Calculated properties

At the HSE06 level, Gd2O2ICl (P4mm) shows a theoretical energy gap of 4.64 eV.
At the r²SCAN level, PtTi6C4 (Cmcm) shows a theoretical energy gap of 0.00 eV.
At the HSE06 level, Nb2TmRb3O8 (P-3m1) (remark: 4f levels left out) shows a theoretical energy gap of 5.98 eV.
At the HSE06 level, AlSiTe3 (P-31m) shows a theoretical energy gap of 1.69 eV.
At the HSE06 level, CsKUCl6 (P-31c) shows a theoretical energy gap of 3.33 eV.
According to HSE06, AgCdBr4 (P2/m) has a theoretical energy gap of 0.93 eV.
At the HSE06 level, SnScCuSe3 (P21/m) shows a theoretical energy gap of 1.56 eV.
At the HSE06 level, CrNiMg6O8 (P4/mmm) shows a theoretical energy gap of 2.61 eV.
According to r²SCAN, Fe3Sc2Si (Amm2) has a theoretical energy gap of 0.00 eV.
At the HSE06 level, SnMn5O12 (C2/m) shows a theoretical energy gap of 3.02 eV.
According to r²SCAN, La3Ge5 (P-62c) has a theoretical energy gap of 0.00 eV.
When HfGe (Pnma) is measured, the band gap is 0 eV (metallic, no gap). At the HSE06 level, HfGe (P63/mmc) shows a theoretical energy gap of 0.00 eV.
According to GW (G0W0@r2SCAN), GaLaBaO4 (P212121) has a theoretical energy gap of 6.28 eV.
When LiI (P63mc) is measured, the optical gap is 6.12 eV (film, exciton spectrum). At the HSE06 level, wurtzite lithium iodide shows a theoretical energy gap of 5.48 eV.
According to HSE06, Mo2KO2Cl7 (C2/c) has a theoretical energy gap of 2.63 eV.
At the HSE06 level, ZrEuAs2 (R-3m) shows a theoretical energy gap of 0.00 eV.